DFT results

formula	space group	case	functional	remark	result	experiment
HfSnCl8	P2	-4.5% uniaxial strain along [100]	PBE+D3(BJ)	doubtful	direction-averaged hole mass mh (harmonic mean) 1.939 m0	-
MoSSe	P63mc	+2.25% biaxial strain in the (0001) plane	HSE06@PBE	-	calculated electronic band gap 1.08 eV	MoSSe (Janus 1H monolayer, P3m1): optical gap = 1.75 eV (monolayer, 77 K, photoluminescence)
BiScO3	Pm-3m	-	revPBE	doubtful: it includes the strain energy of another functional's geometry	ΔE relative to P3m1 146.2 meV/atom	-
SiO2	C2/c	-3% uniaxial strain along [001]	GGA-PBE	-	longest center-to-vertex distance in the O coordination polyhedron 1.629 angstrom	-
MnPtAlSn	F-43m	-	PET-OMat-S (machine-learned potential)	-	heat of formation -0.08 eV atom⁻¹	-
LaBiRu2O6	R32	at 7.5 GPa	revPBE	-	D(E) averaged from about 0.2 eV below to about 0.2 eV above EF 0.509 states/eV per atom; electron spin polarization in an energy window around EF -69.96 %; largest local spin magnetic moment μ_spin 0.565 μ_B	-
In7P4As3	Cm	-1.2% biaxial strain in the (001) plane	GGA-PBEsol	-	strain energy per atom 3.341 meV/atom; mean in-plane stress σ∥ (positive = tensile) -1.509 GPa	-
Ga3AlO6	R-3	-	HSE06@PBE	-	calculated electronic band gap 5.05 eV	Al0.5Ga1.5O3 (alloy, monoclinic beta, C2/m): band gap = 5.15 eV (film, XPS energy loss onset)
half-Heusler YNiBi	F-43m	-	PW91	-	Hill-averaged shear modulus GH 48.67 GPa; VRH-averaged elastic modulus E 121.6 GPa; c11 163.0 GPa; c12 39.88 GPa; c44 41.56 GPa	-
RbLiTa2O6	Pmm2	+1% uniaxial strain along [100]	optB88-vdW	doubtful	direction-averaged hole mass mh (harmonic mean) 1.896 m0	-
Cd3Mg4O7	Imm2	-	SevenNet-0 (machine-learned potential)	-	heat of formation -1.94 eV atom⁻¹	-
Ba3ZrTi2O9	Cmm2	+0.8% biaxial strain in the (100) plane	GGA-PBEsol	-	strain energy per atom 1.354 meV/atom; mean in-plane stress σ∥ (positive = tensile) 2.200 GPa	-